{"formula": "SnGeSi", "sg": "No. 156", "xc": "SCAN", "volume per atom [Å^3/atom]": 25.7}
{"formula": "BiFeO2S", "sg": "No. 99", "case": "uniaxial strain ∥ [110]: +1.5%", "xc": "DFT-PBE", "magnetic moment [μB per atom]": 0.00}
{"formula": "WPt", "sg": "P4/mmm", "case": "-4.5% uniaxial strain along [110], other dimensions held", "xc": "DFT-PBE", "average DOS within approximately ±0.2 eV of the Fermi level [states/eV per atom]": 0.666, "avg. Fermi velocity v_F [10⁵ m/s]": 4.918, "energy relative to the unstrained structure [meV atom⁻¹]": 43.56, "σ_uniaxial (tensile > 0) [GPa]": -20.60}
{"formula": "HfTi3O8", "sg": "No. 71", "case": "uniaxial strain ∥ [010]: +1.5%", "xc": "PET-OMAD-S (machine-learned potential)", "energy relative to the unstrained structure [meV atom⁻¹]": 2.765, "σ_uniaxial (tensile > 0) [GPa]": 5.426}
{"formula": "Mn3Ag2Cu5", "sg": "No. 123", "case": "+0.8% biaxial strain parallel to (001)", "xc": "DFT (LDA)", "average DOS within approximately ±0.2 eV of the Fermi level [states/eV per atom]": 0.661, "DOS spin polarization near E_F [%]": -58.46, "largest on-site spin moment [μB]": 3.188}
{"formula": "Y2InGaO6", "sg": "No. 187", "xc": "DFT-PBEsol", "m_h* (harmonic average over directions) [m_e]": 1.151}
{"formula": "ZrNbCu2", "sg": "No. 38", "xc": "PET-OMat-S (machine-learned potential)", "compression modulus [GPa]": 126}
{"formula": "RePt2Ni", "sg": "No. 123", "xc": "DFT-PBEsol", "formation enthalpy [eV/atom]": 0.11}
{"formula": "Ti4Ge3C", "sg": "P-43m", "xc": "DFT (LDA)", "average DOS within approximately ±0.2 eV of the Fermi level [states/eV per atom]": 0.786}
{"formula": "TaNbC", "sg": "No. 156", "case": "P3m1 configuration, 33% heteroatomic pairs", "xc": "DFT-PBEsol", "formation enthalpy [eV/atom]": -0.61}
{"formula": "Sn4GeSi3", "sg": "No. 25", "xc": "PET-OMat-S (machine-learned potential)", "volume per atom [Å^3/atom]": 28.3}
{"formula": "cubic perovskite BaTiO3", "xc": "GW (G₀W₀@PBE)", "theoretical E_gap [eV]": 3.04, "expt.": "band gap 3.41 eV (thermal gap from high-temperature equilibrium conductivity (above 600 C), conductivity minimum vs PO2)"}
{"formula": "Sn7ZnO8", "sg": "Pmm2", "case": "-1% biaxial strain in the (001) plane", "xc": "DFT (LDA)", "m_h* (harmonic average over directions) [m_e]": 1.488}
{"formula": "SnMoO5", "sg": "No. 11", "case": "+1.6% biaxial strain parallel to (001)", "xc": "rev-vdW-DF2", "remark": "doubtful", "m_h* (harmonic average over directions) [m_e]": 3.066}
{"formula": "Zr2SSe3", "sg": "No. 164", "case": "P-3m1 configuration, 25% heteroatomic pairs", "xc": "optB88-vdW", "remark": "doubtful: it includes the strain energy of another functional's geometry", "formation enthalpy [eV/atom]": -1.54}
{"formula": "alpha-cristobalite SiO2", "xc": "DFT (LDA)", "static k value": 4.1, "expt.": "static permittivity 3.81 (cristobalite, ceramic, microwave frequency)"}
{"formula": "GeSi2N4", "sg": "No. 6", "case": "+1% biaxial strain parallel to (001)", "xc": "vdW-DF-cx", "CBM effective mass [m_e]": 0.44}
{"formula": "galena (PbS)", "sg": "Fm-3m", "xc": "PET-OMat-S (machine-learned potential)", "shear modulus (VRH average) [GPa]": 26.30, "Young's modulus (Voigt–Reuss–Hill average) [GPa]": 66.95, "stiffness matrix element C11 [GPa]": 121.0, "stiffness matrix element C12 [GPa]": 13.17, "stiffness matrix element C44 [GPa]": 15.54, "Poisson's ratio ν_H in the Hill approximation": 0.273, "expt.": "shear modulus 33 GPa (cubic, 293 K, polycrystal average from single-crystal data), Young's modulus 71.5 GPa (galena), C11 127 GPa (galena, single crystal, 298 K), C12 29.8 GPa (galena, single crystal, 298 K), C44 25 GPa (single crystal), Poisson's ratio 0.28 (300 K, ultrasonic pulse-echo)"}
{"formula": "RbFeF4", "sg": "No. 123", "case": "+3% biaxial strain parallel to (001)", "xc": "DFT-r2SCAN", "average in-plane normal stress (+ tensile, − compressive) [GPa]": 4.110}
{"formula": "CuTa2P3F3", "sg": "No. 8", "xc": "PBE+D3(BJ)", "⟨d⟩ from the Cu site to its 2 NNs [angstrom]": 2.350}
{"formula": "YScO3", "sg": "No. 221", "xc": "DFT-PBE", "theoretical E_g (direct) [eV]": 2.398}
{"formula": "CdHgSSe", "sg": "No. 160", "case": "uniaxial strain ∥ [0001]: -1%", "xc": "DFT-r2SCAN", "energy relative to the unstrained structure [meV atom⁻¹]": 0.551, "σ_uniaxial (tensile > 0) [GPa]": -0.604}
{"formula": "ReSTe", "case": "2D sheet", "xc": "revPBE", "average DOS within approximately ±0.2 eV of the Fermi level [states/eV per atom]": 0.872}
{"formula": "Rb2NaAgTi2O6", "sg": "No. 5", "case": "+4.5% shear, axes [001] and [010]", "xc": "DFT-r2SCAN", "remark": "doubtful", "m_h* (harmonic average over directions) [m_e]": 5.701}
{"formula": "Ga2MnSi", "sg": "No. 225", "case": "using the Ni2MnSi cell parameters", "xc": "DFT-PBE", "magnetic moment [μB per atom]": 0.14}
{"formula": "GeO2", "sg": "No. 15", "case": "biaxially strained by +1% in the (001) plane, cell otherwise fixed", "xc": "DFT-PBEsol", "mean nearest-neighbour (NN) spacing [angstrom]": 1.738, "minimum first-shell coordination distance d_min of O [angstrom]": 1.723, "largest O–ligand distance in the first coordination shell [angstrom]": 1.758}
{"formula": "RuCo2NiSi8", "sg": "No. 10", "case": "-3.6% biaxial strain parallel to (100)", "xc": "GFN1-xTB (tight binding)", "volume per atom [Å^3/atom]": 15.1}
{"formula": "In3B2AlSb6", "sg": "No. 21", "xc": "DFT-PBEsol", "formation enthalpy [eV/atom]": 0.23}
{"formula": "Ge2SnTiO6", "sg": "No. 38", "xc": "SevenNet-l3i5 (machine-learned potential)", "formation enthalpy [eV/atom]": -1.69}
{"formula": "A7 Sb", "case": "uniaxial strain ∥ [0001]: -1.2%", "xc": "DFT-PBE", "volume per atom [Å^3/atom]": 31.3, "expt.": "unstrained Sb (R-3m): volume 30.20 Å³/atom (diffraction)"}
{"formula": "SnO", "case": "sheet, +1% biaxial strain in its plane", "xc": "DFT-PBEsol", "energy relative to the unstrained structure [meV atom⁻¹]": 1.341, "mean in-plane 2D stress (positive = tensile) [N/m]": 0.740}
{"formula": "Sn", "sg": "No. 65", "xc": "LAK", "average DOS within approximately ±0.2 eV of the Fermi level [states/eV per atom]": 0.494, "avg. Fermi velocity v_F [10⁵ m/s]": 14.16}